Formula	Symmetry	Case	Functional	Remark	Result	expt.
perovskite CsCdF₃	-	-	HSE06	-	density 5.447 g/cm³; mean distance to the nearest neighbour 2.446 Å; lattice constant a 4.517 Å; mean distance from the Cs site to its 12 nearest neighbours 3.194 Å	density 5.639 g/cm³ (perovskite (cubic), 298 K, X-ray), a = 4.47 Å
Ru3CuAl4	P2/m	-	r²SCAN	-	density 7.351 g/cm³; mean distance to the nearest neighbour 2.543 Å; lattice constant a 4.116 Å; lattice constant b 3.040 Å; lattice constant c 8.620 Å; β of the conventional cell 96.31 °	-
Sr₂RuAlO₆	No. 225	+1% biaxial strain in the (001) plane	HSE06	not the ground state	density 5.769 g/cm³; mean distance to the nearest neighbour 2.076 Å; shortest distance from Al to its first shell of neighbours 1.885 Å; longest distance from Al to its first shell of neighbours 1.935 Å; strain normal to the (001) plane -0.753 %	-
SrPdFeAl₅	No. 44	-	r²SCAN	-	density 4.290 g/cm³; mean distance to the nearest neighbour 2.561 Å; lattice constant a 4.044 Å; lattice constant b 7.374 Å; lattice constant c 9.988 Å; mean distance from the Fe site to its 7 nearest neighbours 2.507 Å	-
FeRh₄AuGa₂	No. 123	-	r²SCAN	-	density 11.79 g/cm³; mean distance to the nearest neighbour 2.609 Å; lattice constant a 4.232 Å; lattice constant c 6.318 Å; mean distance from the Au site to its 8 nearest neighbours 2.708 Å	-
RbAuH₂S₂	No. 6	-	r²SCAN	-	density 4.388 g/cm³; mean distance to the nearest neighbour 1.806 Å; lattice constant b 4.493 Å; lattice constant c 6.437 Å; β of the conventional cell 103.0 °; mean distance from the Rb site to its 12 nearest neighbours 3.423 Å	-
Cu₂CdGeSeS₃	No. 1	P1 order with 67% unlike pairs	HSE06	-	density 4.827 g/cm³; mean distance to the nearest neighbour 2.317 Å	-
U₂NBiS₂	No. 115	-	PBEsol	-	density 11.19 g/cm³; mean distance to the nearest neighbour 2.660 Å; lattice constant a 3.725 Å; lattice constant c 8.160 Å; mean distance from the S site to its 4 nearest neighbours 2.673 Å	-
C₂H₁₂F₆N₂Si	No. 15	at 3 GPa	r2SCAN+D3(BJ)	-	density 1.989 g/cm³; mean distance to the nearest neighbour 1.246 Å; shortest distance from Si to its first shell of neighbours 1.661 Å; longest distance from Si to its first shell of neighbours 1.719 Å; change in volume -16.30 %	-
MnVO₄	No. 26	-	r²SCAN	-	density 4.523 g/cm³; mean distance to the nearest neighbour 1.860 Å; lattice constant a 2.848 Å; lattice constant b 4.755 Å; lattice constant c 9.210 Å; mean distance from the Mn site to its 6 nearest neighbours 1.897 Å	-
2H-MoSSe	No. 186	-	r2SCAN+rVV10	-	density 6.005 g/cm³; mean distance to the nearest neighbour 2.460 Å; lattice constant a 3.259 Å; lattice constant c 12.45 Å; mean distance from the Mo site to its 6 nearest neighbours 2.484 Å	-
Ba₂IrO₆	No. 225	+4.5% biaxial strain in the (110) plane	r²SCAN	-	density 6.506 g/cm³; mean distance to the nearest neighbour 2.075 Å; strain normal to the (110) plane -3.529 %	-
Fe₄CoGa₅	No. 123	-	PBEsol	-	density 9.041 g/cm³; mean distance to the nearest neighbour 2.468 Å; lattice constant a 2.851 Å; lattice constant c 14.26 Å; mean distance from the Co site to its 14 nearest neighbours 2.632 Å	-
U2Fe2Ga	P4/mbm	-	PBEsol	-	density 13.75 g/cm³; mean distance to the nearest neighbour 2.513 Å; lattice constant a 6.909 Å; lattice constant c 3.326 Å; mean distance from the Fe site to its 9 nearest neighbours 2.662 Å	-
Sn	Pm-3m	-	r²SCAN	-	density 6.885 g/cm³; mean distance to the nearest neighbour 3.059 Å; lattice constant a 3.059 Å; mean distance from the Sn site to its 6 nearest neighbours 3.059 Å	Sn (white, tetragonal, I41/amd): density 7.31 g/cm³ (298 K)
Hf5WCo4	P4/mmm	-	r²SCAN	-	density 13.26 g/cm³; mean distance to the nearest neighbour 2.759 Å; lattice constant a 3.192 Å; lattice constant c 16.13 Å; mean distance from the W site to its 8 nearest neighbours 2.839 Å	-
Pd₆Cu₂B	No. 225	+2% biaxial strain in the (001) plane	r²SCAN	-	density 10.24 g/cm³; mean distance to the nearest neighbour 2.202 Å; shortest distance from Cu to its first shell of neighbours 2.791 Å; longest distance from Cu to its first shell of neighbours 2.861 Å; strain normal to the (001) plane -2.969 %	-
Ru2Hf2C3	C2/m	-	r²SCAN	-	density 11.37 g/cm³; mean distance to the nearest neighbour 2.109 Å; lattice constant a 10.62 Å; lattice constant b 3.231 Å; lattice constant c 5.340 Å; β of the conventional cell 108.3 °	-
Au₈Ba₂Bi₃P	No. 6	-	PBEsol	-	density 12.40 g/cm³; mean distance to the nearest neighbour 2.779 Å; lattice constant a 8.628 Å; lattice constant b 4.665 Å; lattice constant c 9.170 Å; β of the conventional cell 114.5 °	-
PtSnSe₃	No. 1	Cm order	r2SCAN+rVV10	-	density 7.696 g/cm³; mean distance to the nearest neighbour 2.532 Å	-
Ti2WSi3C6	P3m1	-	r²SCAN	-	density 5.164 g/cm³; mean distance to the nearest neighbour 1.927 Å; lattice constant a 3.186 Å; lattice constant c 15.95 Å; mean distance from the Ti site to its 4 nearest neighbours 2.014 Å	-
Zr₅Co	No. 65	-	r²SCAN	-	density 6.840 g/cm³; mean distance to the nearest neighbour 2.832 Å; lattice constant a 5.004 Å; lattice constant b 15.12 Å; lattice constant c 3.306 Å; mean distance from the Zr site to its 14 nearest neighbours 3.240 Å	-
Ti₂ZnN	No. 63	-	r²SCAN	-	density 5.754 g/cm³; mean distance to the nearest neighbour 2.169 Å; lattice constant a 2.998 Å; lattice constant b 16.25 Å; lattice constant c 4.149 Å; mean distance from the Ti site to its first shell of neighbours 2.179 Å	-
Be2Ge	Fm-3m	-	r²SCAN	-	density 3.910 g/cm³; mean distance to the nearest neighbour 2.321 Å; lattice constant a 5.360 Å; mean distance from the Be site to its 4 nearest neighbours 2.321 Å	-